At the PET-OMAD-S (machine-learned potential) level, C15 Al2Sc (+1.5% uniaxial deformation along [111]) shows an average volume per atom of 17.9 Å3/atom.

According to GGA-PBE, Ru2CaSrO6 (space group Imm2) has a magnetization M of 0.29 Bohr magnetons per atom.

According to GGA-PBEsol, a two-dimensional crystal of VOBr (same cell size and shape as TiOBr) has a magnetization M of 0.67 Bohr magnetons per atom.

At the GGA-PBEsol level, AlGa2N3 (space group Cm) (biaxially strained by -0.75% in the (001) plane) shows an average volume per atom of 11.0 Å3/atom.

According to PET-OMat-S+D3(BJ) (machine-learned potential), HfTiS4 (space group P-3m1) (+2% biaxial strain in the (0001) plane) has a lowest optical phonon frequency at Γ (imaginary shown as negative) of -48.85 1/cm.

At the GGA-PBEsol level, W2NbTa2C5 (space group C2/m) (-1.5% uniaxial deformation along [001]) shows an electronic DOS in a window of about ±0.2 eV centered on the Fermi energy of 0.388 states/eV per atom, an E_strain of 3.399 meV atom⁻¹ and a uniaxial stress (tension positive) of -6.416 GPa.

According to r²SCAN+D3(BJ), AuSbF4 (space group Cmmm) (remark: doubtful) has a hole effective mass m_h* harmonically averaged over directions of 1.127 m_e.

At the GFN1-xTB (tight binding) level, Ni3CoSi8 (space group P4/mmm) shows an average volume per atom of 14.6 Å3/atom.

At the GGA-PBEsol level, 2H-MnBaO3 (space group P6_3/mmc) (biaxially strained by +1.5% in the (0001) plane, cell otherwise fixed) (remark: doubtful: the gap is so narrow that the bands may be crossed or inverted) shows a calculated band gap of 0.05 eV.

According to HSE, CrV3O8 (space group Cmmm) (biaxially strained by +1.5% in the (001) plane, cell otherwise fixed) has a magnetization M of 0.42 Bohr magnetons per atom.

According to GGA-PBEsol, α-B (space group R-3m) (biaxially strained by -2.4% in the (10-10) plane) has a static dielectric constant of 9.7. When unstrained B (β-rhombohedral, R-3m) is measured, the static permittivity is 11.55 (DC).

At the TPSS level, B20 AlPt (space group P2_13) shows a formation energy of -1.03 eV atom⁻¹. In the lab, AlPt (P213) shows a formation enthalpy of -47.95 kcal/mol (298 K).

According to r²SCAN, ordered Ge2.5Si0.5N4 (space group I-4) (biaxially strained by -1% in the (001) plane) has an E_strain of 1.928 meV atom⁻¹ and a ⟨σ_∥⟩ (tension positive) of -2.854 GPa.

At the GGA-PBEsol level, tetragonal PbTiO3 (space group P4mm) (-1.6% uniaxial strain along [110]) shows a lowest optical phonon frequency at Γ (imaginary shown as negative) of 96.10 1/cm.

At the LDA level, ZrS2 (space group P-3m1) shows an elastic stiffness coefficient c33 of 54.72 GPa, an elastic stiffness coefficient c44 of 14.76 GPa and a Hill-averaged Poisson ratio of 0.217.

At the GGA-PBEsol level, ZnMgGe2O6 (space group R3) shows a Hill shear modulus of 80.64 GPa, an E_Hill of 210.1 GPa, an elastic stiffness coefficient c11 of 353.9 GPa, an elastic stiffness coefficient c12 of 146.9 GPa and an elastic stiffness coefficient c13 of 88.24 GPa.

At the r²SCAN level, Sn2CuAg5 (space group Pmm2) (-3% uniaxial deformation along [100]) shows a calculated band gap of 0.00 eV.

According to GGA-PBEsol, t-ZrO2 (-1.6% uniaxial deformation along [100]) has a lowest optical phonon frequency at Γ (imaginary shown as negative) of 90.09 1/cm, a direction-averaged optical dielectric constant of 5.590 and a directionally averaged long-wavelength refractive index of 2.364. Measurements on ZrO2 (tetragonal, P42/nmc) find a refractive index of 2.05 (film, visible region, approximate). Measurements on unstrained ZrO2 (tetragonal, P42/nmc) find an electronic permittivity of 4.9 (average over directions).

At the GGA-PBEsol level, Ge2SiN4 (space group Pm) (+3% biaxial strain in the (001) plane, other dimensions held) shows an electron effective mass of 0.29 m_e.

According to r²SCAN+rVV10, Sn3P2S3 (space group P-62m) has an electronic DOS in a window of about ±0.2 eV centered on the Fermi energy of 0.440 states/eV per atom.

According to GGA-PBE, CePbGa2O6 (space group R32) (-2.25% uniaxial strain along [0001], other dimensions held) has an E_strain of 5.016 meV atom⁻¹ and a uniaxial stress (tension positive) of -5.617 GPa.

According to vdW-DF-cx, RhSi (space group P2_1/c) (biaxially strained by -1% in the (100) plane) (remark: doubtful) has an electronic DOS in a window of about ±0.2 eV centered on the Fermi energy of 0.081 states/eV per atom.

At the SevenNet-l3i5 (machine-learned potential) level, MnLaSi2 (space group Cmcm) (biaxially strained by +3.6% in the (100) plane) shows an E_strain of 20.85 meV atom⁻¹ and a ⟨σ_∥⟩ (tension positive) of 4.667 GPa.

At the GGA-PBEsol level, Zn3Mn2VTi2 (space group Amm2) (remark: doubtful) shows a lattice parameter a of 2.966 Å, a lattice parameter b of 5.842 Å, a length of lattice vector c of 12.54 Å, a mass density of 6.921 g/cm³, a mean distance to the closest neighbouring atom of 2.529 Å and a shortest bond length from Ti to its first coordination sphere of 2.667 Å.

According to GGA-PBE, Ni3Pt2Ru3 (space group P4mm) has an electronic DOS in a window of about ±0.2 eV centered on the Fermi energy of 1.284 states/eV per atom.

According to PET-OMat-S (machine-learned potential), AlGaIn2P2As2 (space group Pm) (46% unlike-species pairs, Pm ordering) has an average volume per atom of 25.0 Å3/atom.

At the MACE-MPA-0+D3(BJ) (machine-learned potential) level, GeHf2O6 (space group C2) shows a K_0 of 15 GPa.

At the GGA-PBEsol level, SnSi2Ge3 (space group Imm2) shows a calculated E_g^dir of 0.525 eV.

At the r²SCAN level, rocksalt TiN shows an average volume per atom of 9.5 Å3/atom. In the lab, TiN (Fm-3m) shows a volume of 9.49 Å³/atom (diffraction).

At the GGA-PBEsol level, BiGaAu2Nd2 (space group P-6m2) shows a spin polarization P close to the Fermi level of 86.37 % and a maximum spin magnetic moment on a single atom of 3.405 μB.

At the GGA-PBE level, ordered Si0.5Sn0.5 (space group P6_3mc) (+1% uniaxial deformation along [1-100]) (remark: without LO-TO splitting) shows a highest Γ-point phonon frequency of 334 1/cm.

According to HSE06+D3(BJ), cubic Na3PSe4 has a calculated E_g^dir of 1.986 eV.